Calculated properties

AlB2-type chromium diboride, P = 8 GPa by AM05 => net magnetic moment 0.05 μB/atom
1T-TiSe2 (space group P-3m1) by PBE+D3(BJ) => density of states within about 0.2 eV of the Fermi level 0.315 states/eV per atom, mean Fermi velocity 4.187 10⁵ m/s
hexagonal YAlN2 (space group P-6m2, No. 187) by PBEsol+SOC => mean electron effective mass 0.16 m_e
titania-II (space group Pbcn, No. 60) by SCAN => calculated band gap 3.05 eV; vs measured: TiO2 (Pbcn): band gap 3.18 eV (powder, nanostructure, valence-loss EELS and UV-VIS diffuse reflectance)
monoclinic Ba2LaVO6 (space group C2/m, No. 12) by GGA-PBEsol => formation energy -2.93 eV/atom
HfZr5N6 (space group P-6m2), +2% biaxial strain in the (10-10) plane by LDA => density of states within about 0.4 eV of the Fermi level 0.305 states/eV per atom
trigonal NbSiC2 (space group P3m1, No. 156), +2% (0001) biaxial strain, out-of-plane dimension fixed by GGA-PBE (remark: doubtful: the average over energy may be far from the value at the Fermi level itself, and can even change the other way) => density of states within about 0.4 eV of the Fermi level 0.323 states/eV per atom
trigonal In3GaN3As (space group P3m1, No. 156), applied [0001]–[11-20] shear of +4.5% by r²SCAN => energy relative to the unstrained cell 3.649 meV/atom, shear stress 1.527 GPa
tetragonal Rb3Na2Br5 (space group I4/mmm, No. 139), ε_biax = +1.5% in the (001) plane by PET-MAD-S 1.6+D3(BJ) (machine-learned potential) => energy relative to the unstrained cell 2.025 meV/atom, mean in-plane stress, positive in tension 0.592 GPa
rhombohedral CrVO3 (space group R3c, No. 161) by r²SCAN (remark: doubtful: two programs disagree under PBEsol) => net magnetic moment 1.00 μB/atom
rock-salt tantalum monocarbide (space group Fm-3m, No. 225) by WC => volume 11.0 Å³/atom; vs measured: volume 11.04 Å³/atom (diffraction)
trigonal Ag3In (space group P-3m1, No. 164), ε_biax = +1.2% in the (0001) plane by LDA (remark: without LO-TO splitting) => highest zone-center phonon frequency 192 cm-1
TaPbSe2S2, two-dimensional structure by r²SCAN => density of states within about 0.2 eV of the Fermi level 0.427 states/eV per atom
trigonal In5Al3N8 (space group P3m1, No. 156), cell parameters taken from Ga5Al3N8 by GGA-PBEsol => hole mass (harmonic mean over directions) 0.632 m_e
monoclinic La2LuAlO6 (space group C2/m, No. 12), +1.6% [001] uniaxial strain, lateral dimensions fixed by LDA => mean electron effective mass 1.12 m_e
monoclinic YScSi2O7 (space group C2, No. 5), +3.6% (001) biaxial strain, out-of-plane dimension fixed by HSE03 => calculated smallest direct gap 6.037 eV
rhombohedral KTaO3 (potassium tantalum oxide) (space group R3m, No. 160) by GGA-PBE => density 6.805 g/cm³, mean distance to the nearest neighbour 2.132 Å, lattice constant a 5.697 Å, lattice constant c 6.982 Å, mean distance from the K site to its 6 nearest neighbours 2.829 Å; vs measured: KTaO3 (cubic perovskite, Pm-3m): density 7.012 g/cm³
tetragonal LaYAl2O6 (space group I-42m, No. 121) by GGA-PBE => mean electron effective mass 0.64 m_e
cubic germanium monotelluride (space group Fm-3m, No. 225) by PBE0 (remark: doubtful: the step to a band edge, which was taken from another method's bands, may not hold here) => calculated band gap 1.15 eV; vs measured: GeTe (amorphous): optical gap 0.5 eV (300 K, photon energy where absorption coefficient is 100 cm-1, optical absorption)
triclinic Hf3ZrO8 (space group P1, No. 1), applied [010]–[001] shear of +1.5% by HSE06@PBE => calculated smallest direct gap 5.879 eV
cubic zirconium oxide, P = 3 GPa by GGA-PBE => lattice constant a 5.081 Å, density 6.239 g/cm³, mean distance to the nearest neighbour 2.200 Å, shortest distance from Zr to its first shell of neighbours 2.200 Å, longest distance from Zr to its first shell of neighbours 2.200 Å, change in volume -1.220 %; vs measured: ZrO2 (cubic fluorite, Fm-3m) at ambient pressure: density 6.09 g/cm³; ZrO2 (fluorite, Fm-3m) at ambient pressure: a = 5.07 Å
NaZnCO3F (space group P-6m2) by LDA (remark: doubtful) => hole mass (harmonic mean over directions) 2.471 m_e
tetragonal CuSn2ZnO4 (space group P4mm, No. 99), P = 2 GPa by PBE+D3 => density of states within about 0.2 eV of the Fermi level 0.212 states/eV per atom
B1 lanthanum monosulphide by GGA-PBEsol => elastic constant C44 22.85 GPa, Poisson's ratio (Hill average) 0.294, longitudinal speed of sound in a polycrystal 5.048 km/s, transverse speed of sound in a polycrystal 2.724 km/s, elastic Debye temperature 311.8 K; vs measured: Debye temperature 276 K (NaCl type, calorimetric, from specific heat at helium temperatures)
trigonal B2NP (space group P3m1, No. 156) by BLYP => hole mass (harmonic mean over directions) 0.362 m_e
MgS (space group F-43m) by GGA-PBE => calculated band gap 3.39 eV
Ga3SbN4 (space group Cm) by MACE-MPA-0 (machine-learned potential) (remark: doubtful: the cell is unstable against strain in DFT) => shear modulus (Hill average) 40.76 GPa, Young's modulus (Hill average) 108.3 GPa, Poisson's ratio (Hill average) 0.328, longitudinal speed of sound in a polycrystal 5.163 km/s, transverse speed of sound in a polycrystal 2.612 km/s, elastic Debye temperature 366.6 K
monoclinic Nb2W2S5TeSe2 (space group Pm, No. 6) by PBE+D3(BJ) => density of states within about 0.4 eV of the Fermi level 0.341 states/eV per atom
trigonal Hg2Zn2S3Se (space group P3m1, No. 156), ε_biax = -1.2% in the (11-20) plane by Stillinger-Weber (force field) => volume 22.8 Å³/atom
AlB2-type VB2 (space group P6/mmm) by GGA-PBE => volume 7.9 Å³/atom; vs measured: volume 7.82 Å³/atom (diffraction)
monoclinic TaNbO5 (space group Pm, No. 6), ε_biax = +1.6% in the (001) plane by GGA-PBEsol => energy relative to the unstrained cell 10.09 meV/atom, mean in-plane stress, positive in tension 7.289 GPa
tetragonal ZrHfN2 (space group P4/mmm, No. 123) by optB88-vdW => elastic constant C13 108.1 GPa, elastic constant C33 547.9 GPa, elastic constant C44 114.9 GPa, Poisson's ratio (Hill average) 0.253, longitudinal speed of sound in a polycrystal 6.617 km/s, transverse speed of sound in a polycrystal 3.807 km/s